{"compound": "Sn2GeSi", "space_group": "Pmm2", "method": "PBE", "compression modulus [GPa]": 48}
{"compound": "Ni3InBi", "space_group": "P-6m2", "method": "PBE", "heat of formation [eV/atom]": 0.06}
{"compound": "GaAlBN3", "space_group": "P3m1", "system": "at 7.5 GPa", "method": "PBEsol", "wavenumber of the lowest-lying optical phonon at the Brillouin zone centre (negative if imaginary) [1/cm]": 134.9}
{"compound": "Ta2O5", "space_group": "No. 65", "system": "uniaxial [010] strain of +2%, laterally clamped", "method": "PBE", "remark": "without LO-TO splitting", "ω_max(Γ) [1/cm]": 778}
{"compound": "ZrP2", "space_group": "No. 191", "method": "PBEsol", "heat of formation [eV/atom]": -0.47}
{"compound": "MgCd5S5Se", "space_group": "No. 156", "system": "under 0.5 GPa pressure", "method": "PBEsol0", "theoretical VBM–CBM gap [eV]": 2.45}
{"compound": "cuprite (Cu2O)", "method": "HSE06", "theoretical E_g (direct) [eV]": 2.076, "measured": "band gap 2.1 eV (298 K)"}
{"compound": "InN", "space_group": "No. 194", "method": "PET-MAD-S 1.6 (machine-learned potential)", "G_VRH [GPa]": 47.88, "polycrystalline Young's modulus (Hill) [GPa]": 131.4, "total energy per atom referenced to the wurtzite (B4) structure [meV/atom]": 360.8, "Voigt-Reuss-Hill Poisson ratio ν_VRH": 0.373}
{"compound": "Cd4SeTe3", "space_group": "No. 156", "system": "biaxial ε_∥ = +2%, (0001) plane", "method": "MACE-MPA-0 (machine-learned potential)", "wavenumber of the lowest-lying optical phonon at the Brillouin zone centre (negative if imaginary) [1/cm]": 24.20}
{"compound": "GaInS3", "space_group": "No. 161", "method": "HSE06@PBE", "remark": "doubtful: the step to a band edge, which was taken from another method's bands, may not hold here", "theoretical VBM–CBM gap [eV]": 0.93, "measured": "GaInS3 (P61): band gap 2.73 eV (imaging spectroscopic ellipsometry)"}
{"compound": "InTh2", "space_group": "No. 140", "method": "r2SCAN", "wavenumber of the lowest-lying optical phonon at the Brillouin zone centre (negative if imaginary) [1/cm]": 54.92}
{"compound": "Al2InSc3N6", "space_group": "No. 99", "system": "biaxial ε_∥ = +1.6%, (001) plane", "method": "PET-MAD-S 1.6 (machine-learned potential)", "remark": "without LO-TO splitting", "ω_max(Γ) [1/cm]": 829}
{"compound": "NiFeB2", "space_group": "No. 38", "system": "[001], [010] shear strain component = +2.25%", "method": "PBEsol", "density of states within about 0.2 eV of the Fermi energy [states/eV per atom]": 0.457, "average electron speed at the Fermi level [10⁵ m/s]": 3.002, "spin polarization around the Fermi energy [%]": 5.84, "largest atomic spin magnetic moment [μB]": 0.942, "elastic strain energy [meV/atom]": 2.037, "σ_shear [GPa]": 3.729}
{"compound": "Na3CaYSe4", "space_group": "P-43m", "method": "rSCAN", "theoretical E_g (direct) [eV]": 3.259}
{"compound": "cubic perovskite HfPbO3", "method": "HSE06@PBE", "theoretical VBM–CBM gap [eV]": 3.52, "measured": "HfPbO3 (perovskite, Pbam): band gap 3.4 eV (optical measurement)"}
{"compound": "Ta3CN2", "space_group": "Imm2", "system": "+1% biaxial strain in the (001) plane", "method": "PBEsol", "density of states within about 0.4 eV of the Fermi energy [states/eV per atom]": 0.231, "elastic strain energy [meV/atom]": 4.397, "mean in-plane stress (negative in compression) [GPa]": 6.099}